DD-r2SCANH gives Sn substituting for Te in wurtzite CdTe [P63mc] (1 in 18) (remark: doubtful) a calculated width of the largest electronic gap close to EF of 0.904 eV and a calculated HOMO-LUMO energy gap ΔEHL of 0.904 eV. Measurements on CdTe (wurtzite, P63mc) find a band gap of 1.53 eV (nanostructure, micro-photoluminescence).

HISS predicts that HfZrC [P3m1] has an average DOS within approximately ±0.2 eV of the Fermi level of 0.482 states/eV per atom and an average vF of 4.211 10⁵ m/s.